First-principles data

| compound | symmetry | case | experiment | theory | result |
|---|---|---|---|---|---|
| K$_2$VO$_2$(PO$_4$) | Cc, no. 9 | - | - | r²SCAN | density 2.56 g/cm³; energy above competing phases 17 meV/atom; cohesive energy 5.18 eV/atom |
| NdIr3B2 | P6/mmm | - | - | r²SCAN | density 15.00 g/cm³; energy above competing phases 30 meV/atom; states at Fermi level 0.37 per eV per atom |
| K3NbS4 | Pnma | P on S's site | - | r2SCAN+rVV10, against HSE06's band edges | defect's deepest level, from the nearer band edge 1.44 eV; defect's acceptor level, above the valence-band top 1.87 eV; defect's classical barrier to capture 0.53 eV |
| LaRu$_2$Ga$_2$B | P4/mmm, no. 123 | - | - | r2SCAN+rVV10 | density 8.31 g/cm³; energy above competing phases -116 meV/atom; cohesive energy 5.68 eV/atom; states at Fermi level 0.24 per eV per atom |
| vacancy-ordered double perovskite K$_2$PdCl$_6$ | Fm$\bar{3}$m, no. 225 | - | - | vdW-DF-cx | density 2.90 g/cm³; energy above competing phases -109 meV/atom |
| (102) Pd$_6$P surface | I4/mmm, no. 139 | - | - | r²SCAN | surface energy 1.6 J/m² |
| spinel MgSc$_2$Se$_4$ | - | - | optical gap 2.3 eV (a weak edge, below a stronger one near 2.8 eV, at 295 K, from a Tauc plot of absorption, on a powder) | HSE | calculated band gap 2.0 eV |
| CaSn$_2$F$_6$ | P$\bar{1}$, no. 2 | - | - | r2SCAN+rVV10 | net magnetic moment 0.0 μB per atom |
| TlPb$_2$Br$_4$Cl$_3$ | C2/m, no. 12 | - | - | DD-r2SCANH with spin-orbit coupling | calculated band gap 3.1 eV |
| Pd$_7$InPo$_2$ | I4/mmm, no. 139 | - | - | r²SCAN | volume 18 Å³ per atom |
| RbGeBr$_3$ | Pna2$_1$, no. 33 | substitutional Se impurity at the Br site | - | the study of a defect (r2SCAN+rVV10, against HSE06's band edges) | defect's formation energy in mid-gap, under the growth that favours it 0.03 eV |
| K$_3$Lu$_2$Cu$_3$S$_6$ | C2/m, no. 12 | - | - | r²SCAN | density 4.54 g/cm³; energy above competing phases 20 meV/atom; cohesive energy 4.36 eV/atom |
| CrB-type LaGa | - | - | - | GGA-PBE | calculated band gap 0.0 eV |
| BeInF$_3$ | Pca2$_1$, no. 29 | - | - | r2SCAN+rVV10 | formation energy -2.8 eV per atom |
| 4H-SiC crystal grown at 2200 °C (anion share 1) with Al incorporated at 10^20.45 cm⁻³ | - | - | - | Our DFT code (r2SCAN) | log10 of the holes per cm³ 20.45; supersaturation -0.203 eV |
| Sn in Si(001) at +1.5% strain under Br at Δμ = −0.4 eV | - | - | - | Our DFT code (r2SCAN) | surface energy 0.714 J/m²; clearing potential -1.10 eV; distance to a phase boundary 0.68 eV; segregation energy -0.257 eV |
| (001) CrB-type ThIr surface | - | - | - | RPBE | adsorption energy of C by RPBE 2.47 eV |
| Ba$_2$TeF$_2$ | I4/mmm, no. 139 | - | - | r2SCAN+rVV10 | net magnetic moment 0.0 μB per atom |
| CsReRuP$_2$ | I$\bar{4}$m2, no. 119 | - | - | GGA-PBE | density 6.73 g/cm³; energy above competing phases 104 meV/atom; cohesive energy 4.84 eV/atom; states at Fermi level 0.94 per eV per atom |
| BaLa$_2$ZnO$_5$ | I4/mcm, no. 140 | - | static permittivity 20.3 (ceramic, microwave frequency) | r²SCAN | static dielectric constant 31 |
| model 043125 of an alpha-quartz SiO$_2$ cell with 2 oxygen and 2 hydrogen atoms inserted | - | - | - | Our DFT code (PBEsol) | energy from the start 0.64 eV |
| PtCu | Pm$\bar{3}$m, no. 221 | compare: structure | - | GGA-PBEsol | band gap in PBEsol 0.00 eV |
| (100) PrPt$_2$ surface | Fd$\bar{3}$m, no. 227 | - | - | RPBE | adsorption energy of H by RPBE -0.51 eV; adsorption energy of CH3 by RPBE 0.55 eV; adsorption energy of H less that of CH3 by RPBE -1.06 eV |
| AcBeGe | P$\bar{6}$m2, no. 187 | - | - | r²SCAN | formation energy -0.6 eV per atom |
| Zn-doped GaSe (10^18 cm⁻³) grown at 900 °C with an anion share of 0.75 | - | - | - | HSE06 defect energies in mass action | log10 of the holes per cm³ 16.17; log10 of the solubility per cm³ 18.14; supersaturation -0.0553 eV |
| a hole in rutile SnO2 at strains of +1.3% and +1.3% | - | - | - | Our DFT code (PBEsol with a tuned U) | self-trapping energy 0.177 eV; hopping barrier 0.398 eV; optical depth 1.53 eV |
| Mg$_2$Pt$_2$SnSi | P2$_1$/m, no. 11 | - | - | r2SCAN, for its lowest face | surface energy 0.82 J/m²; work function 3.76 eV |
| ZrIrSn | F$\bar{4}$3m, no. 216 | O at an interstitial site | - | r²SCAN | binding energy of one added O atom 2.18 eV; volume that one added O atom takes up 8.8 Å³; change of the cell's net moment with one O atom added 0.00 μB |
| NaPt3O4 | Pm-3n | - | volume 11.51 Å³/atom (diffraction) | r2SCAN+rVV10 | volume 11 Å³ per atom |
| Ba$_3$Mg$_6$Bi$_5$Sb | Pnma, no. 62 | - | - | HSE | calculated least direct gap 1.14 eV; density 5.75 g/cm³; energy above competing phases 43 meV/atom |
| (Mg, Te)-codoped GaAs (10^19.85 and 10^18.8 cm⁻³, respectively) grown at 1000 °C with anion share 0.65 under a hydrogen partial pressure of 10^−1 bar and post-annealed at 475 °C | - | - | - | VASP (PBEsol) | log10 of the holes per cm³ 19.81; acceptor level 0.0202 eV; log10 of the compensating charge per cm³ 18.63; supersaturation -0.0770 eV |
| TlPb2BrCl6 | C2/m | - | - | r2SCAN+rVV10 | net magnetic moment 0.0 μB per atom |